First-principles data

1. Th₂N₂Se (P-3m1): r²SCAN volume 20.3 Å³/atom
2. Th₂SnS₅ (Pbam): HSE06 calculated band gap 0.00 eV
3. K₃Fe₂O₄Cl (C222): PBE largest atomic moment 3.16 μB, magnetisation 0.00 T, size of the spin polarisation at Fermi level 0.0 %, lead of parallel spins over the best other order -547 meV per magnetic atom
4. Ba₃Ca₃P₂S₄ (P-62m): HSEsol volume 27.1 Å³/atom
5. Ni5ZnGe2 (Pmm2): r²SCAN bulk modulus 193 GPa
6. Tl₂Pt(CN)₄ (P-1): r²SCAN volume 18.8 Å³/atom; vs experiment: Tl2Pt(CN)4 (P21/c): volume = 19.66 Å³/atom (diffraction)
7. MnIrAs (P-62m): r2SCAN+rVV10 net moment 0.00 μB/atom
8. CoTcCl₆ (R3): r2SCAN+U+rVV10 density 3.33 g/cm³, energy above competing phases -24 meV/atom
9. CaNb₃O₆ (Immm): PBEsol calculated band gap 0.00 eV
10. Ni2Ga3Bi (R-3m): r²SCAN volume 17.7 Å³/atom
11. NaGa₂ (Imma): r²SCAN density 4.43 g/cm³, cohesive energy 2.45 eV/atom, states at Fermi level 0.40 per eV per atom
12. TlBaO₂Br (C2/m): HSE06 energy of formation -1.60 eV/atom